Relaxed structures from a DFT study of Ru on Ti's site in BaTiO3 (R3m)

They can include metastable forms and reference structures, such as a clean host or a free molecule. Learned potentials proposed many of the starting structures, and made any amorphous part.

A periodic cell (12 Ba, 36 O, 1 Ru and 11 Ti atoms, charge +3, net moment 3 μB), relaxed in DD-RSH-CAM with forces of up to 0.13 eV/Å left:
60
Lattice="-5.6797 6.5584 -4.6628 2.8399 8.198 4.6628 5.6797 6.5584 -4.6628" pbc="T T T"
Ba -0.009 13.106 -9.311
O -2.846 9.787 -6.886
O 2.831 9.769 -6.851
O 1.386 12.342 -6.874
O 0.016 14.696 -6.883
O 1.462 17.239 -6.922
O -1.331 12.334 -6.842
Ru 0.072 13.151 -5.875
Ti 2.783 8.306 -5.808
Ba 2.878 11.502 -4.657
O -2.831 6.533 -4.559
O 1.443 8.999 -4.574
O 4.276 9.029 -4.592
O 0.034 11.522 -4.629
O -1.355 13.912 -4.628
O 1.374 13.905 -4.616
O 4.23 13.973 -4.555
O 2.838 16.332 -4.55
O 1.388 18.861 -4.564
O 2.848 6.499 -4.548
O -1.296 9.125 -4.539
Ti 5.689 9.871 -3.644
Ti 2.967 14.823 -3.538
Ti 0.005 9.645 -3.398
Ba 2.827 18.021 -2.365
Ba -2.845 8.208 -2.325
O 0.02 8.204 -2.259
Ba 2.861 8.185 -2.323
O 1.445 10.678 -2.282
O 4.224 10.663 -2.25
Ba 0.019 13.121 -2.272
Ba 5.68 13.126 -2.329
O -1.38 15.561 -2.274
O 4.245 15.572 -2.268
O -1.361 5.775 -2.211
O 1.374 5.77 -2.212
O -1.416 10.669 -2.241
O 2.835 13.048 -2.233
O -2.813 13.061 -2.22
O 1.367 15.597 -2.228
Ti 0.01 6.468 -1.251
Ti -2.837 11.494 -1.307
Ti 2.855 11.463 -1.315
Ti -0.013 16.373 -1.328
Ba 2.811 4.875 0.006
Ba -0.016 9.876 0.018
Ba 5.712 9.88 -0.024
Ba 2.846 14.725 -0.032
O 1.354 2.502 0.105
O -0.004 4.905 0.073
O 1.544 7.392 0.113
O 2.833 9.796 0.112
O -1.367 12.327 0.121
O 1.371 12.325 0.1
O 4.304 12.31 0.088
Ti 0.022 13.128 1.011
Ti 5.666 13.088 1.008
Ti 2.656 8.343 1.217
Ba 2.846 11.489 2.297
O 1.417 9.016 2.396

A periodic cell (12 Ba, 36 O, 1 Ru and 11 Ti atoms, charge +2, net moment 2 μB), relaxed in DD-RSH-CAM with forces of up to 0.17 eV/Å left:
60
Lattice="-5.6797 6.5584 -4.6628 2.8399 8.198 4.6628 5.6797 6.5584 -4.6628" pbc="T T T"
O -2.868 9.795 -6.874
O 2.847 9.775 -6.869
O -1.392 12.325 -6.851
O 1.442 17.245 -6.878
O 1.327 12.322 -6.828
O -0.023 14.66 -6.831
Ru 0.074 13.154 -5.74
Ba 2.856 11.493 -4.678
Ba 0.018 16.407 -4.662
O 2.806 6.525 -4.567
O 4.274 9.022 -4.58
O 1.368 9.051 -4.567
Ba -2.857 11.44 -4.63
O -0.012 11.468 -4.567
O -1.435 13.917 -4.582
O 1.351 13.898 -4.612
O 4.211 13.969 -4.553
O -2.841 6.506 -4.528
O -1.373 9.058 -4.543
O 2.83 16.337 -4.536
Ti 0.008 9.806 -3.61
Ti 5.682 9.893 -3.627
Ti 3.002 14.842 -3.499
Ba 2.831 8.239 -2.358
Ba -2.835 8.207 -2.329
O 4.228 10.671 -2.253
Ba 0.003 13.129 -2.326
O 2.837 13.072 -2.25
Ba 5.714 13.12 -2.346
O 4.254 15.573 -2.275
Ba 2.85 18.014 -2.331
O -1.36 5.762 -2.221
O 1.417 5.768 -2.23
O 0.014 8.168 -2.238
O -1.467 10.69 -2.208
O 1.47 10.68 -2.235
O -2.839 13.069 -2.204
O -1.386 15.586 -2.214
O 1.375 15.597 -2.221
Ti 0.013 6.566 -1.309
Ti -2.82 11.483 -1.281
Ti 2.849 11.488 -1.327
Ti -0.008 16.397 -1.295
Ti 5.763 16.427 -1.238
Ba 0.03 9.849 -0.028
Ba -2.814 14.764 -0.01
Ba 2.818 14.775 -0.022
O 1.357 2.49 0.138
O 0.006 4.875 0.097
O 1.474 7.393 0.112
O 2.853 9.762 0.111
O -1.378 12.311 0.134
O 1.387 12.315 0.094
O 4.265 12.306 0.067
O 7.052 12.369 0.19
Ti 0.041 13.097 1.015
Ti 5.578 13.105 1
Ti 2.824 8.208 1.054
Ba 2.85 11.466 2.305
O 1.38 9.036 2.431

A periodic cell (12 Ba, 36 O, 1 Ru and 11 Ti atoms, charge +1, net moment 3 μB), relaxed in DD-RSH-CAM with forces of up to 0.24 eV/Å left:
60
Lattice="-5.6797 6.5584 -4.6628 2.8399 8.198 4.6628 5.6797 6.5584 -4.6628" pbc="T T T"
Ba -0.001 13.118 -9.291
Ba -0.003 9.853 -6.999
O -2.846 9.808 -6.88
O 2.847 9.776 -6.876
O 1.451 17.245 -6.885
O -1.349 12.339 -6.822
O 1.356 12.338 -6.824
O 0.002 14.681 -6.825
Ru 0.004 13.115 -5.793
Ba -2.835 11.471 -4.672
Ba 2.835 11.475 -4.682
Ba 0.007 16.399 -4.672
O 2.838 6.509 -4.552
O 1.375 9.044 -4.56
O 4.297 9.038 -4.559
O 0.004 11.482 -4.562
O -1.423 13.943 -4.559
O 1.425 13.941 -4.562
O 4.212 13.971 -4.556
O -2.837 6.516 -4.535
O -1.371 9.056 -4.54
O 2.834 16.343 -4.541
Ti 0.003 9.779 -3.591
Ti 5.675 9.876 -3.639
Ti 2.884 14.783 -3.597
Ba 2.861 8.184 -2.352
Ba 5.689 13.118 -2.353
Ba -2.857 8.201 -2.34
O 0.001 8.19 -2.252
Ba -0.002 13.117 -2.331
O -1.376 5.77 -2.221
O 1.373 5.775 -2.223
O -1.464 10.69 -2.217
O 1.471 10.676 -2.225
O 4.23 10.674 -2.235
O -2.838 13.081 -2.212
O 2.843 13.064 -2.227
O -1.38 15.6 -2.208
O 1.375 15.605 -2.216
O 4.286 15.584 -2.248
Ti -0.002 6.554 -1.305
Ti -2.844 11.486 -1.293
Ti 2.847 11.469 -1.308
Ti -0.006 16.394 -1.292
Ti 5.692 16.393 -1.285
Ba -0.002 9.843 -0.032
Ba 2.842 14.759 -0.034
O 1.372 2.495 0.128
O -0.005 4.891 0.091
O 1.475 7.409 0.113
O 2.85 9.781 0.119
O -1.373 12.324 0.134
O 1.383 12.32 0.11
O 4.301 12.318 0.103
O 7.058 12.324 0.125
Ti 0.028 13.107 1.028
Ti 5.655 13.091 1.027
Ti 2.81 8.213 1.066
Ba 2.849 11.467 2.316
O 1.395 9.03 2.424

A periodic cell (12 Ba, 36 O, 1 Ru and 11 Ti atoms, net moment 2 μB), relaxed in DD-RSH-CAM with forces of up to 0.22 eV/Å left:
60
Lattice="-5.6797 6.5584 -4.6628 2.8399 8.198 4.6628 5.6797 6.5584 -4.6628" pbc="T T T"
Ba -0.004 13.115 -9.286
Ba 0.007 9.867 -6.998
O -2.834 9.819 -6.888
O 2.835 9.753 -6.869
O 1.466 12.296 -6.936
O 0.024 14.796 -6.946
O 1.468 17.258 -6.879
O -1.316 12.355 -6.837
Ru 0.019 13.124 -5.789
Ba -2.837 11.469 -4.665
Ba 2.849 11.476 -4.682
O -2.832 6.53 -4.579
O 4.296 9.032 -4.568
O 0.027 11.426 -4.553
O 1.428 13.946 -4.585
O 2.836 6.505 -4.536
O -1.365 9.046 -4.542
O 1.386 9.018 -4.548
O 4.206 13.97 -4.541
O 2.839 16.344 -4.538
Ti 0.011 9.803 -3.597
Ti 5.686 9.79 -3.599
Ti 2.879 14.785 -3.581
Ba 5.675 13.097 -2.358
Ba -2.859 8.187 -2.339
Ba 2.869 8.193 -2.337
Ba -0.001 13.117 -2.335
O -1.355 5.765 -2.217
O 1.401 5.761 -2.214
O 0.012 8.163 -2.218
O -1.459 10.687 -2.215
O 1.45 10.673 -2.214
O 4.199 10.694 -2.215
O -2.834 13.085 -2.213
O 2.816 13.079 -2.218
O -1.384 15.614 -2.219
O 1.374 15.61 -2.232
O 4.27 15.57 -2.235
Ti 0.014 6.533 -1.282
Ti -2.834 11.491 -1.288
Ti 2.814 11.477 -1.286
Ti -0.011 16.4 -1.296
Ti 5.68 16.385 -1.278
Ba 5.68 9.826 -0.036
Ba 0.002 9.852 -0.017
Ba 2.822 14.75 -0.015
O 1.393 2.499 0.089
O 0.003 4.886 0.113
O 1.471 7.405 0.122
O 4.229 7.42 0.11
O 2.827 9.8 0.126
O -1.389 12.321 0.107
O 1.366 12.326 0.122
O 4.294 12.316 0.11
O 7.055 12.321 0.124
Ti 5.644 13.086 1.034
Ti 2.823 8.209 1.064
Ti -0.045 13.156 1.058
Ba 2.818 11.478 2.325
O 1.376 9.021 2.444

A periodic cell (12 Ba, 36 O, 1 Ru and 11 Ti atoms, charge -1, net moment 1 μB), relaxed in DD-RSH-CAM with forces of up to 0.14 eV/Å left:
60
Lattice="-5.6797 6.5584 -4.6628 2.8399 8.198 4.6628 5.6797 6.5584 -4.6628" pbc="T T T"
Ba -0.011 13.141 -9.217
O 1.455 12.269 -7.006
Ba -0.003 9.834 -6.879
Ru -0.005 13.133 -5.773
Ti -2.843 8.199 -5.613
Ti 2.831 8.2 -5.642
O -2.853 6.593 -4.684
O 2.845 6.597 -4.691
O -4.214 9.001 -4.687
O -1.464 8.972 -4.674
O 1.461 8.975 -4.676
O 4.207 9.003 -4.702
O 2.831 16.46 -4.681
O 1.46 18.838 -4.676
Ba 0.002 6.569 -4.561
O 0.005 11.372 -4.552
Ba -2.816 11.502 -4.57
Ba 2.816 11.502 -4.56
O 1.451 13.956 -4.614
Ba -0.004 16.355 -4.574
Ti -2.843 4.915 -3.304
Ti 2.819 4.899 -3.315
Ti 0.006 9.927 -3.348
Ti 5.676 9.906 -3.312
Ti 2.785 14.74 -3.315
O -1.481 5.698 -2.367
O 1.473 5.694 -2.362
O 5.672 8.308 -2.368
O 4.289 10.68 -2.352
O 7.065 10.671 -2.36
O 4.213 15.561 -2.369
O 4.218 5.71 -2.347
O 0.006 8.16 -2.316
O -1.384 10.605 -2.321
O 1.403 10.62 -2.31
Ba 0.002 13.116 -2.276
O 2.843 13.164 -2.335
O 1.45 15.562 -2.339
Ba -0.007 3.275 -2.221
Ba -2.85 8.211 -2.215
Ba 2.845 8.202 -2.224
Ba 5.669 13.151 -2.243
Ti 0.002 6.621 -0.995
Ti -2.846 11.493 -0.96
Ti 2.843 11.478 -0.964
O -0.002 4.942 -0.027
O -1.378 7.348 -0.027
O 1.378 7.348 -0.018
O 4.224 7.391 0.047
O 2.853 9.909 -0.022
O -1.46 12.287 -0.019
O 1.458 12.285 -0.017
O 4.243 12.287 -0.005
Ba -0.002 9.835 0.096
Ti 2.887 8.166 1.354
O 2.837 6.593 2.337
O 1.469 8.992 2.296
O 4.22 8.997 2.322
O -0.013 11.511 2.3
O 5.685 11.507 2.303

A periodic cell (12 Ba, 36 O, 1 Ru and 11 Ti atoms, charge -2), relaxed in DD-RSH-CAM with forces of up to 0.12 eV/Å left:
60
Lattice="-5.6797 6.5584 -4.6628 2.8399 8.198 4.6628 5.6797 6.5584 -4.6628" pbc="T T T"
Ba 0.003 13.131 -9.276
Ba -0.001 9.881 -6.973
O 1.522 12.233 -7.031
O -2.848 9.776 -6.901
O 2.852 9.779 -6.896
O 1.473 17.26 -6.9
Ru 0.004 13.117 -5.779
Ba -2.825 11.475 -4.678
Ba 2.829 11.489 -4.654
O -2.821 6.516 -4.584
O 2.824 6.52 -4.581
Ba -0.003 6.551 -4.646
O 4.279 9.059 -4.586
O -1.397 9.018 -4.545
O 1.397 9.017 -4.546
O 0.005 11.367 -4.528
O 1.501 14.003 -4.53
O 4.219 13.984 -4.542
O 2.842 16.393 -4.549
Ti 0.029 9.822 -3.556
Ti 2.836 14.781 -3.587
Ti 5.652 9.765 -3.528
O 4.162 5.673 -2.365
O 5.677 8.32 -2.366
Ba -2.867 8.181 -2.333
Ba 2.864 8.199 -2.311
O 4.226 10.696 -2.254
Ba 0.013 13.11 -2.335
Ba 5.674 13.102 -2.333
O -1.37 5.758 -2.23
O 1.373 5.757 -2.233
O 0.001 8.157 -2.207
O -1.463 10.672 -2.221
O 1.446 10.657 -2.233
O -2.829 13.088 -2.202
O 2.835 13.095 -2.228
O -1.384 15.59 -2.199
O 1.394 15.614 -2.219
O 4.295 15.612 -2.214
Ti -2.839 11.476 -1.26
Ti 5.681 16.395 -1.264
Ti 0.002 6.498 -1.234
Ti 2.84 11.547 -1.189
Ti 0.001 16.407 -1.248
Ba 0.021 9.842 -0.015
Ba 5.664 9.835 -0.025
O 1.403 2.503 0.073
O -0.002 4.957 0.065
O 1.46 7.402 0.129
O 4.185 7.421 0.141
O 2.843 9.787 0.124
O -1.38 12.3 0.076
O 1.437 12.28 0.059
O 4.246 12.275 0.059
O 7.062 12.298 0.073
Ti 2.845 8.191 1.086
Ti -0.083 13.156 1.116
Ti 5.767 13.163 1.114
Ba 2.843 11.481 2.324
O 1.383 9.033 2.465

A periodic cell (12 Ba, 36 O and 12 Ti atoms), relaxed in HSE06 with forces of up to 0.15 eV/Å left:
60
Lattice="-5.6797 6.5584 -4.6628 2.8399 8.198 4.6628 5.6797 6.5584 -4.6628" pbc="T T T"
Ba 0 13.128 -9.145
O -2.839 9.873 -6.942
O 2.846 9.872 -6.944
O -1.445 12.264 -6.924
O 1.464 12.258 -6.931
O 0 14.696 -6.869
O 1.387 17.184 -6.935
Ba 0.004 9.849 -6.811
Ti -0.013 13.273 -5.653
Ti -2.839 8.198 -5.546
Ti 2.841 8.203 -5.547
O -2.839 6.591 -4.61
O 2.843 6.597 -4.611
O -4.224 8.978 -4.596
O -1.457 8.978 -4.6
O 1.455 8.982 -4.597
O 4.227 8.985 -4.6
O -1.386 13.905 -4.604
O 1.384 13.908 -4.603
O 4.3 13.903 -4.609
O 2.842 16.435 -4.611
O 1.461 18.838 -4.609
Ba 0.004 6.569 -4.484
O 0.001 11.412 -4.537
Ba -2.836 11.504 -4.497
Ba 2.838 11.508 -4.502
Ba -0.001 16.425 -4.503
Ti 0.003 9.988 -3.317
Ti 5.681 9.991 -3.322
Ti -2.836 4.924 -3.214
Ti 2.839 4.92 -3.213
Ti 2.838 14.771 -3.22
O -1.448 5.705 -2.268
O 1.465 5.701 -2.263
O -1.383 10.621 -2.268
O 1.387 10.63 -2.268
O 4.298 10.627 -2.271
O 2.845 13.162 -2.284
O 1.458 15.56 -2.282
O 4.223 15.563 -2.283
Ba 0 3.287 -2.151
O 0.005 8.141 -2.206
Ba -2.844 8.228 -2.169
Ba 2.842 8.231 -2.176
Ba -0.001 13.146 -2.171
Ba 5.679 13.149 -2.168
Ti 0.001 6.714 -0.989
Ti -2.838 11.486 -0.885
Ti 2.84 11.488 -0.885
O 2.84 9.883 0.049
O -1.454 12.28 0.049
O 0.006 4.86 0.124
O 1.388 7.352 0.057
O 1.46 12.282 0.051
O 4.234 12.286 0.057
Ba -0.001 9.867 0.168
Ti 2.835 8.207 1.446
O 2.838 6.603 2.382
O 1.458 9.001 2.383
O 4.223 9.003 2.377
